Computed values

1. ordered Si0.5Ge2.5N4 in Pm, no. 6, under biaxial strain of -1.5% in the (001) plane: PET-MAD-S 1.6+D3(BJ) (machine-learned potential) volume 11.7 Å³/atom
2. ordered In0.5Al0.5N in P3m1, no. 156, under biaxial strain of -2% in the (10-10) plane: PBEsol volume 12.6 Å³/atom
3. Co4GeSi3 in R3: PBE volume 11.3 Å³/atom
4. NbO8TaV2 in Imm2, no. 44, FM: PBEsol volume 10.8 Å³/atom
5. SrPbTi2O6 in Amm2, -3% biaxial strain in the (001) plane: PBEsol volume 12.8 Å³/atom
6. B6Ba in Pm-3m, no. 221, under biaxial strain of -3.6% in the (110) plane: r2SCAN volume 10.5 Å³/atom; vs expt.: unstrained B6Ba (Pm-3m): volume 11.11 Å³/atom (diffraction)
7. wurtzite InP in P6_3mc, no. 186: r²SCAN+rVV10 volume 25.5 Å³/atom; vs expt.: InP (F-43m): volume 25.03 Å³/atom (diffraction)
8. chalcopyrite CuInSe2: PET-OMat-S+D3(BJ) (machine-learned potential) volume 24.3 Å³/atom; vs expt.: volume 24.30 Å³/atom (293 K, diffraction)
9. Ba2Cl6CsRb in P4/mmm, no. 123: PBEsol volume 41.6 Å³/atom
10. O6Si2Ti in C2, no. 5, under biaxial strain of -2.4% in the (001) plane: PBEsol volume 14.0 Å³/atom
11. Cd4MgO8Zn3 in Pm, no. 6, +1.2% [001] uniaxial strain: r2SCAN volume 14.0 Å³/atom
12. O4SiZr in Cmmm, no. 65: PW91 volume 10.5 Å³/atom; vs expt.: O4SiZr (I41/amd): volume 10.90 Å³/atom (diffraction)
13. Nb2ReS8W in Pmm2, no. 25: GFN1-xTB (tight binding) (remark: doubtful: it relaxed to a cell whose proportions differ from the given one's by over 8%) volume 16.1 Å³/atom
14. Hf2N5Nb2Zr in Immm, no. 71: SevenNet-0 (machine-learned potential) volume 11.7 Å³/atom
15. Bi2LiNaO6 in R3, no. 146: PBE volume 13.1 Å³/atom
16. ordered W0.25Mo0.75Se2 in P-6m2, no. 187: rev-vdW-DF2 volume 20.5 Å³/atom
17. Ti2CdSi in Imma: PBEsol volume 15.9 Å³/atom
18. FeN2Pb2 in I4/mmm, no. 139: PBEsol (remark: not the ground state) volume 16.8 Å³/atom
19. ClLaO in P4/nmm, no. 129: PET-OMat-S (machine-learned potential) volume 19.9 Å³/atom; vs expt.: volume 19.46 Å³/atom (diffraction)
20. FeLi2Ni3O8 in R-3m, no. 166, +3% [0001] uniaxial strain: PBE (remark: doubtful) volume 9.6 Å³/atom
21. orthorhombic BaO3Ti, under biaxial strain of -0.8% in the (001) plane: PET-MAD-S 1.6 (machine-learned potential) volume 12.9 Å³/atom; vs expt.: unstrained BaO3Ti (Amm2): volume 12.85 Å³/atom (diffraction)
22. fresnoite (Ba2O8Si2Ti): rigid-ion Morse (force field) volume 14.7 Å³/atom; vs expt.: volume 14.55 Å³/atom (diffraction)
23. β-MoSi2: PW91 volume 13.7 Å³/atom; vs expt.: MoSi2 (I4/mmm): volume 13.42 Å³/atom (diffraction)
24. Mo3S6Se2W in P3m1, no. 156: PBE+D3(BJ) volume 17.9 Å³/atom